First-principles data

Formula  Space group  Theory  Volume [Å³/atom]  lab value
SrGa2H2  P-3m1  SevenNet-0 (machine-learned potential)  16.2  volume = 15.71 Å³/atom (diffraction)
Hf3ZrSe8  C2/m  r²SCAN+D3(BJ)  25.2  -
ordered In0.2Al0.8Sb  Cm  PBEsol  30.3  -
GeS  R3m  PBEsol  19.2  GeS (Pnma): volume = 20.54 Å³/atom (diffraction)
Li8Se3S  Pm-3m  PBEsol  16.9  -
PdTaNbS6  Cm  PBE+D3(BJ)  18.5  -
PtPdNi2Si3Ge  Pm  PBEsol  13.6  -
CdHgZnTe3  C2  r2SCAN  33.0  -
Al4N2SbP  Pm  MACE-MPA-0 (machine-learned potential)  16.4  -
LuFeAlO4  Cm  PBE  11.8  -
SnPbS2  P4/mmm  PBE  26.0  -
Cd2Hg2MgZnTe6  C2  MACE-MPA-0 (machine-learned potential)  35.3  -